First-principles data

## 4H-silicon carbide (P6$_{3}$mc)
GW (G0W0@r2SCAN) results
calculated band gap: 3.31 eV
experiment: band gap = 3.29 eV (4H)

## In$_{4}$NP$_{3}$ (Pmm2)
DFT (PBEsol) results
reflectance at 589 nm: 33.84 %
refractive index at 589 nm: 3.541
extinction coefficient at 589 nm: 0.888
refractive index at 193 nm: 1.425
extinction coefficient at 193 nm: 2.456